HISS run on Au2CaP (#8) finished: atomic volume = 21.8 Å3/atom
DFT (LDA) run on TaTi2SiC4 (P3m1), -1.6% uniaxial strain along [0001] finished: atomic volume = 12.3 Å3/atom
DFT-HSE06 run on Sn2SrTe3 (#164) finished: atomic volume = 34.2 Å3/atom
DFT-PBEsol run on Al2GaN3 (#186), (0001) in-plane biaxial strain of -0.5% finished: atomic volume = 10.7 Å3/atom
WC run on GaAuSSe (#24) finished: atomic volume = 22.9 Å3/atom
r²SCAN+rVV10 run on Cu2Sb-type manganese aluminum germanide finished: atomic volume = 14.7 Å3/atom; vs measured: volume 15.15 Å³/atom (diffraction)
DFT-r2SCAN run on Bi3AlGa2 (#25) finished: atomic volume = 32.2 Å3/atom
optB88-vdW run on GaAl2BP4 (P3m1) finished: atomic volume = 18.7 Å3/atom
HSEsol run on Ga7Zr (#225) finished: atomic volume = 17.2 Å3/atom
DFT-PBEsol run on Sn2Ge4SiC (#42) finished: atomic volume = 21.8 Å3/atom
MACE-MPA-0 (machine-learned potential) run on Sc4P3S (Cmmm) finished: atomic volume = 18.5 Å3/atom
rev-vdW-DF2 run on In2AlGaSbAs3 (Cm) finished: atomic volume = 27.6 Å3/atom
DFT-HSE06 run on NiRhCaGe2 (#119) finished: atomic volume = 17.0 Å3/atom
r²SCAN+SOC run on PtTa2Ti (#40) finished: atomic volume = 16.7 Å3/atom
PET-MAD-S 1.6 (machine-learned potential) run on Au5PtY4Ca2 (#139) finished: atomic volume = 23.1 Å3/atom
HSE06+D3(BJ) run on MoRe2S4Se2 (#187) (remark: doubtful) finished: atomic volume = 18.2 Å3/atom